DFT results

BLYP predicts that BaPbTi2O6 in Amm2 has a V/N of 14 Å^3/atom. MS-B86bl predicts that AlCo5 in P4/mmm, #123 has a DOS near EF (about ±0.2 eV) of 0.697 states/eV per atom, a spin polarization P close to the Fermi level of -48.51 % and a largest local magnetic moment (spin contribution) of 1.860 μB. SevenNet-l3i5 (machine-learned potential) gives rock-salt InN in Fm-3m (-2.4% biaxial strain in the (001) plane) a V/N of 13 Å^3/atom. As measured, unstrained InN (P63mc) has a volume of 15.39 Å³/atom (diffraction). r²SCAN+D3(BJ)-ATM predicts that Br3CF3Ge in C2/m, #12 has an orientationally averaged effective hole mass (harmonic average) of 2.009 m₀. DFT (r2SCAN) predicts that CoIn12Ni in I4/mmm, #139 ((110) in-plane biaxial strain of +1.5%, no out-of-plane cell relaxation) has a mean nearest-neighbor separation of 2.848 angstrom, a shortest center-to-vertex distance in the In coordination polyhedron of 2.700 angstrom and a distance from indium to the furthest atom in its first coordination sphere of 3.459 angstrom. DFT (r2SCAN) gives Ba2Pt3HgSn4 in P-4m2 a V/N of 25 Å^3/atom. DFT (PBEsol) gives AsIrO8Tl2 in Cmmm, #65 a DOS near EF (about ±0.4 eV) of 0.275 states/eV per atom, a spin polarization P close to the Fermi level of 25.99 % and a largest local magnetic moment (spin contribution) of 0.669 μB. PBEsol+DMFT predicts that NbPt2S3Se3 in Cm, #8 has a long-time d-shell moment in the paramagnet (maximum over sites) of 0.093 μB, a largest instantaneous d-electron local moment of 1.652 μB and a quasiparticle mass enhancement factor m*/mb of 1.039. PET-OMat-S (machine-learned potential) gives AuCo2CuPt4 in P4mm, #99 ((110) in-plane biaxial strain of +3%, no out-of-plane cell relaxation) a strain energy of 29.40 meV per atom and a mean biaxial stress (tension positive) of 10.18 GPa. DFT (LDA) predicts that L12 Pd3Ti (under biaxial strain of -1.2% in the (111) plane) (remark: without LO-TO splitting) has a highest-frequency Γ mode without LO–TO splitting of 246 cm^-1. LAK predicts that Ti3Nb2V2N7 in R3m (at 5 GPa) has a DOS near EF (about ±0.4 eV) of 0.553 states/eV per atom. WC gives AgZn5 in F-43m, #216 (remark: doubtful: it includes the strain energy of another functional's geometry) an energy per atom referenced to the P-62m structure of 75.97 meV per atom. PET-MAD-S 1.6 (machine-learned potential) gives C2CdZnZr4 in P-6m2, #187 a G_Hill of 52.43 GPa, a Young's modulus (Voigt–Reuss–Hill average) of 135.0 GPa, a C11 of 222.0 GPa, a C12 of 60.43 GPa, a C13 of 52.53 GPa and a C33 of 183.9 GPa. DFT (r2SCAN) gives BaSn3S4 in Cmmm (on the lattice of BaPb3S4) a θD from the mean sound velocity of 254.1 K. MACE-MPA-0 (machine-learned potential) predicts that ZrTiMn2Co2 in C2221 has a ΔEf of -0.3 eV/atom. DFT (PBEsol) predicts that Al4Ni3Pt9 in Amm2, #38 (keeping the Pd3Pt9Al4 lattice) has a DOS near EF (about ±0.4 eV) of 0.749 states/eV per atom. DFT (LDA) gives CSiSnV in Pmm2, #25 a net magnetic moment μ of 0.6 Bohr magnetons per atom. DFT (r2SCAN) gives IrGe in Pnma (at 12 GPa) a calculated E_gap of 0.0 eV. Experiment gives IrGe (Pnma) at ambient pressure a band gap of 0 eV (a metal, no gap). SevenNet-0 (machine-learned potential) predicts that AlCo5Ni4 in P3m1, #156 has a C44 of 68.91 GPa, a ν_VRH of 0.334, a longitudinal wave speed cL in a polycrystal of 5.605 km s⁻¹, a polycrystalline transverse sound velocity of 2.797 km s⁻¹ and a θD from the mean sound velocity of 416.5 K. optPBE-vdW predicts that MgPbSe5Sn3 in Cm, #8 (-0.5% [001] uniaxial strain) has a V/N of 28 Å^3/atom. DFT (r2SCAN) predicts that K4NaLiB2P4 in Cm (at 3 GPa) has an a-axis length of 11.64 angstrom, a b-axis lattice constant of 4.768 angstrom, a unit-cell edge length c of 11.58 angstrom, a mass per unit volume of 1.972 g/cm3, a mean nearest-neighbor separation of 2.331 angstrom and a shortest center-to-vertex distance in the B coordination polyhedron of 1.750 angstrom. PET-MAD-S 1.6 (machine-learned potential) gives AsGaInN in Pm, #6 a ΔEf of -0.1 eV/atom. DFT (r2SCAN) gives C4Nb2SiZr in R3m, #160 a DOS near EF (about ±0.2 eV) of 0.192 states/eV per atom. DFT (PBEsol) predicts that Mn8NbRu3 in P3m1, #156 has a calculated E_gap of 0.0 eV. DFT (PBEsol) gives Ag2Ga2La3NiSn in Cm, #8 a DOS near EF (about ±0.4 eV) of 0.680 states/eV per atom and an energy relative to the Amm2 ordering of 3.710 meV per atom. DFT (r2SCAN) predicts that Pt2MnGa in Fm-3m has a mass per unit volume of 14.42 g/cm3, a mean nearest-neighbor separation of 2.680 angstrom, an a-axis length of 6.189 angstrom and a mean distance d_avg of the 8 nearest atoms from the Pt site of 2.680 angstrom. In the lab, it shows a = 6.16 Å (L21, 298 K). DFT (PBEsol) gives Rb2K2AgAuP2 in Pm (+1.5% biaxial strain in the (010) plane, other dimensions held) a calculated E_gap of 1.0 eV. RS-DDH gives AuCs4O2RbSe in P4/mmm, #123 a calculated minimum vertical band gap of 3.265 eV. hybrid DFT (HSE06) gives Nb5PdTaTi in Immm, #71 a DOS near EF (about ±0.2 eV) of 0.902 states/eV per atom. SevenNet-l3i5 (machine-learned potential) gives Y4CoTe3 in Cmmm a wavenumber of the lowest-lying optical phonon at the Brillouin zone centre (negative if imaginary) of 31.16 cm^-1. MEAM (force field) gives Fe7Pd9 in I4/mmm (+1% biaxial strain in the (110) plane) (remark: not the ground state; doubtful: it relaxed to a cell whose proportions differ from the given one's by over 8%) a strain energy of 2.104 meV per atom and a mean biaxial stress (tension positive) of 2.420 GPa. hybrid DFT (HSE06) predicts that CuFeBr2I2 in P1 (+2% biaxial strain in the (010) plane, other dimensions held) has a mean nearest-neighbor separation of 2.454 angstrom, a shortest center-to-vertex distance in the Br coordination polyhedron of 2.364 angstrom and a distance from bromine to the furthest atom in its first coordination sphere of 2.508 angstrom.